DFT results

* CaTl2Br4 in C2/m: HSE06 lattice constant a 14.59 Å, lattice constant b 4.310 Å, lattice constant c 9.257 Å, density 4.983 g/cm³, mean distance to the nearest neighbour 3.006 Å, β of the conventional cell 118.4 °
* La2NTe in Cccm, Br_{Te}, substituted fraction x = 1/8: r²SCAN lattice constant a 5.850 Å, lattice constant b 13.44 Å, lattice constant c 5.933 Å, mean distance from the doped site to its 16 nearest neighbours 3.805 Å, change in volume per atom -0.383 %
* ordered Ta0.625Nb0.375W in Cmm2, Hf_{Ta} (site 5 of 5), doped with 10% hafnium: r²SCAN lattice constant a 3.226 Å, lattice constant b 4.604 Å, lattice constant c 36.33 Å, mean distance from the doped site to its 8 nearest neighbours 2.829 Å, change in volume per atom 0.520 %
* TaNbRu5Co in P4/mmm: r²SCAN lattice constant a 3.843 Å, lattice constant c 7.623 Å
* CaMgSbI, ultrathin sheet: PBEsol lattice constant a 4.591 Å, height between the outermost atoms 10.89 Å
* SrSbAsO6 in P312: HSE06 lattice constant a 5.076 Å, lattice constant c 5.428 Å, density 5.215 g/cm³, mean distance to the nearest neighbour 1.933 Å, shortest distance between two atoms 1.840 Å
* CuH6N2Br in C2/c: rVV10 lattice constant a 6.850 Å, lattice constant b 12.61 Å, lattice constant c 5.716 Å [observed: a = 6.602, b = 12.879, c = 5.861 Å (single crystal, 100 K, single-crystal diffraction, on the paper's own axes)]
* Ca2Zn3GaGe4 in C222, Hg substituting for Zn (4-fold site), 1 in 9: r²SCAN lattice constant a 6.218 Å, lattice constant b 6.164 Å, lattice constant c 10.41 Å, mean distance from the doped site to its 4 nearest neighbours 2.748 Å, change in volume per atom 1.731 %
* ZrTiN in Pmmn, C_{N}, substituted fraction x = 1/8: r²SCAN lattice constant a 3.190 Å, lattice constant b 4.128 Å, lattice constant c 6.632 Å, mean distance from the doped site to its 6 nearest neighbours 2.165 Å, change in volume per atom 0.672 %
* Y2PtSi3 in P6/mmm: r²SCAN lattice constant a 8.099 Å, lattice constant c 4.117 Å
* ZrP2O7 in Pnnm: r²SCAN lattice constant a 6.796 Å, lattice constant b 8.483 Å, lattice constant c 5.443 Å, density 2.807 g/cm³, mean distance to the nearest neighbour 1.572 Å, shortest distance between two atoms 1.510 Å [observed: ZrP2O7 (Pa-3): density = 3.195 g/cm³ (X-ray)]
* BaCrSeO6 in C2: r²SCAN lattice constant a 5.061 Å, lattice constant b 8.507 Å, lattice constant c 5.769 Å
* Pd4Cu3In2 in C2/m: r²SCAN lattice constant a 8.255 Å, lattice constant b 4.068 Å, lattice constant c 8.198 Å, density 10.46 g/cm³, mean distance to the nearest neighbour 2.646 Å, β of the conventional cell 102.7 °
* NiSO4 in Cmcm: r²SCAN (remark: not the ground state) lattice constant a 5.164 Å, lattice constant b 7.850 Å, lattice constant c 6.294 Å [observed: a = 5.155, b = 7.842, c = 6.338 Å (diffraction, on the paper's own axes)]
* Sc3As2S in P-3m1: r²SCAN lattice constant a 3.815 Å, lattice constant c 9.331 Å, density 4.473 g/cm³, mean distance to the nearest neighbour 2.689 Å, shortest distance between two atoms 2.681 Å
* Ti2Pd2GaBi in I-42d: r²SCAN lattice constant a 6.145 Å, lattice constant c 12.20 Å
* stannite-type Cu2HgGeS4, Pd_{Cu}, substituted fraction x = 1/8: r²SCAN lattice constant a 5.508 Å, lattice constant c 10.59 Å, mean distance from the doped site to its 4 nearest neighbours 2.387 Å, change in volume per atom 0.959 %
* Nb4SnC2S in P-6m2: r²SCAN lattice constant a 3.299 Å, lattice constant c 12.64 Å, density 7.618 g/cm³, mean distance to the nearest neighbour 2.350 Å, shortest distance between two atoms 2.188 Å
* chalcopyrite ZnSnAs2, Ti_{Sn}, doped with 10% titanium: HSE06 lattice constant a 5.870 Å, lattice constant c 11.75 Å, mean distance from the doped site to its 4 nearest neighbours 2.483 Å, change in volume per atom -0.837 %
* Y3RhSi3 in P-1, Pt_{Rh}, substituted fraction x = 1/4: r²SCAN lattice constant a 4.231 Å, lattice constant b 5.687 Å, lattice constant c 12.88 Å, mean distance from the doped site to its 4 nearest neighbours 2.532 Å, change in volume per atom 0.085 %
* Ag3NO3Se in R3c, Be_{N}, substituted fraction x = 1/4: r²SCAN lattice constant a 8.355 Å, lattice constant c 12.23 Å, mean distance from the doped site to its nearest neighbour 2.141 Å, change in volume per atom 3.172 %
* MgAl2O4 spinel, S_{O}, substituted fraction x = 1/32: r²SCAN lattice constant a 8.145 Å, mean distance from the doped site to its 4 nearest neighbours 2.262 Å, change in volume per atom 2.256 %
* Ti3C in Immm: r²SCAN lattice constant a 3.082 Å, lattice constant b 4.172 Å, lattice constant c 9.083 Å, density 4.425 g/cm³, mean distance to the nearest neighbour 2.093 Å, shortest distance between two atoms 2.086 Å
* Fe6Ge2P in P-62m: r²SCAN lattice constant a 6.360 Å, lattice constant c 3.077 Å, density 7.878 g/cm³, mean distance to the nearest neighbour 2.346 Å, shortest distance between two atoms 2.220 Å
* CaSn4Se5 in Immm, Bi_{Sn} (site 2 of 2), substituted fraction x = 1/12: r²SCAN lattice constant a 4.307 Å, lattice constant b 6.019 Å, lattice constant c 21.12 Å, mean distance from the doped site to its 6 nearest neighbours 2.995 Å, change in volume per atom 0.337 %
* Zr3Ti2S10 in P-1: r2SCAN+D3(BJ) lattice constant a 3.578 Å, lattice constant b 6.814 Å, lattice constant c 13.64 Å
* Mn2SnS4 in Cmmm: r²SCAN lattice constant a 7.361 Å, lattice constant b 10.43 Å, lattice constant c 3.665 Å [observed: a = 7.407, b = 10.475, c = 3.667 Å (single crystal, single-crystal and powder X-ray diffraction, on the paper's own axes)]
* chalcopyrite ZnGeP2 in I-42d, Ir substituting for Ge, 1 in 8: r²SCAN lattice constant a 5.449 Å, lattice constant c 10.66 Å, mean distance from the doped site to its 4 nearest neighbours 2.262 Å, change in volume per atom -0.553 %
* Fe3Ge in Pm-3m, Pt_{Ge}, substituted fraction x = 1/8: PBEsol lattice constant a 3.598 Å, mean distance from the doped site to its 12 nearest neighbours 2.574 Å, change in volume per atom 1.277 %
* Sr3NBi in Pm-3m: r²SCAN lattice constant a 5.223 Å [observed: a = 5.207 Å (Guinier powder XRD)]
* Bi2OS2 in P4/nmm, Te_{S} (4-fold site), doped with 12.5% tellurium: HSE06+D3 lattice constant a 3.947 Å, lattice constant c 14.71 Å, mean distance from the doped site to its 4 nearest neighbours 3.020 Å, change in volume per atom 6.315 %
* Ni3AuPb6 in C2/m: r²SCAN lattice constant a 7.744 Å, lattice constant b 4.459 Å, lattice constant c 13.31 Å, density 11.90 g/cm³, mean distance to the nearest neighbour 2.751 Å, mean distance from Pb to its 4 nearest neighbours 2.816 Å